Calculated properties

EuGe2-type CaSi2 [P-3m1], neutral Si vacancy, 27-atom cell, Ca-rich; PBEsol; formation energy 0.45 eV
β-Si3N4, (0001) surface, 4.4 Å slab; PBE; ionization energy 5.84 eV
Si3CGe2 [P3m1, no. 156], neutral Si-on-C antisite (Si(C)), 24-atom supercell; GFN1-xTB (tight binding); DOS near EF (about ±0.4 eV) 0.201 states/eV per atom
mitrofanovite Pt3Te4 [R-3m], Cl substituting for Te (site 2 of 2), 1 in 16; LDA; DOS near EF (about ±0.4 eV) 0.388 states/eV per atom
CSi9 [I-4m2, no. 119], neutral vacancy on the Si sublattice (V(Si)) (site 5 of 5), supercell size: 50 atoms, chemical potential limit: C-rich; PBE; formation energy 2.18 eV
GaAlO3 [R3c, no. 161]; HSE06@PBE; calculated energy band gap 5.69 eV [lab value: GaAlO3 (alloy, R-3c): band gap = 6.45 eV (film, XPS energy-loss onset)]
Ni2In3 [P-3m1, no. 164], (0001) surface, 15.8 Å slab; PBEsol; DOS near EF (about ±0.2 eV) 0.362 states/eV per atom
B2 KCl, (110) surface, 13.6 Å slab; PBE; mean nearest-neighbor separation 3.289 angstrom; vertical distance between the film's topmost and bottommost nuclei 10.86 angstrom; separation of the closest pair of atoms 3.257 angstrom
ZrN [P6_3/mmc, no. 194]; PBEsol (remark: doubtful); average band velocity magnitude at EF 4.814 10⁵ m/s
Ti3MoAl8 [Amm2], neutral Ti vacancy (site 3 of 3), 36-atom cell; r2SCAN; mean radial displacement of the defect's first coordination shell (positive outward) -0.036 angstrom; maximum host-atom displacement 0.080 angstrom
MgZnSnGeO6 [R3, no. 146]; PBEsol; C33 242.9 GPa; C44 57.58 GPa; maximum zone-centre phonon frequency ω_max of the modelled cell 644.2 cm^-1; E_mix (ref. MgZnGe2O6 and MgZnSn2O6, both R3) 13.81 meV/atom; Poisson's ratio (Voigt–Reuss–Hill average) 0.302; longitudinal wave velocity of the polycrystalline aggregate 6.714 km s⁻¹
AgCuAl [Imm2, no. 44], (100) surface, 9.1 Å slab; LDA; DOS near EF (about ±0.2 eV) 0.383 states/eV per atom
CoNiSi4 [R-3m, no. 166], neutral Co-on-Ni antisite (Co(Ni)), 24-atom supercell; LAK; DOS near EF (about ±0.4 eV) 0.218 states/eV per atom
InGa3As3Sb [Cm, no. 8]; PBE+D3 (remark: doubtful: it includes the strain energy of another functional's geometry); enthalpy of formation -0.25 eV atom⁻¹
Ti2Sn2S4Te3Se, atomically thin sheet; PBE; mean nearest-neighbor separation 2.563 angstrom; thickness between the outermost atoms 3.328 angstrom; unit-cell parameter a 7.259 angstrom; unit-cell parameter b 13.55 angstrom; mean Se–neighbor distance (3 nearest neighbors) 2.683 angstrom; mean Te–neighbor distance (3 nearest neighbors) 2.990 angstrom
Ga2Al3P4As [Cm, no. 8]; PET-MAD-S 1.6 (machine-learned potential) (remark: without LO-TO splitting); maximum zone-center phonon frequency (no LO-TO splitting) 440 cm^-1
ZrCl [R-3m, no. 166]; LDA; average band velocity magnitude at EF 2.514 10⁵ m/s
Li3Al2 [R-3m], Zn substituting for Al, 25% Zn; PW91; DOS near EF (about ±0.4 eV) 0.243 states/eV per atom
PtSeTe [P3m1, no. 156], (11-20) surface, 7.8 Å slab; PBE; calculated energy band gap 0.00 eV
VW3Si8 [Immm, no. 71], (010) surface, 7.9 Å slab; PBE; surface energy σ 2.38 J m⁻²
Hf3ZrCN3 [R3m, no. 160], neutral Zr-on-Hf antisite (Zr(Hf)) (site 3 of 3), 32-atom supercell; PBE; mean radial displacement of the defect's first coordination shell (positive outward) 0.022 angstrom; maximum host-atom displacement 0.027 angstrom
Al2NP [R3m, no. 160]; PBEsol; Voigt–Reuss–Hill shear modulus 37.01 GPa; Young's modulus (Voigt–Reuss–Hill average) 98.70 GPa; C11 126.4 GPa; C12 54.31 GPa; C13 83.22 GPa; C33 271.9 GPa
PdNi2 [I4/mmm], Zn substituting for Ni, 1 in 18; r2SCAN (remark: doubtful: it includes the strain energy of another functional's geometry); ΔE_sub -0.81 eV
SnTi2O6 [C2], neutral Li interstitial, 36-atom cell; PW91+U; net spin magnetic moment per cell 0.998 μB; maximum local spin moment 0.296 μB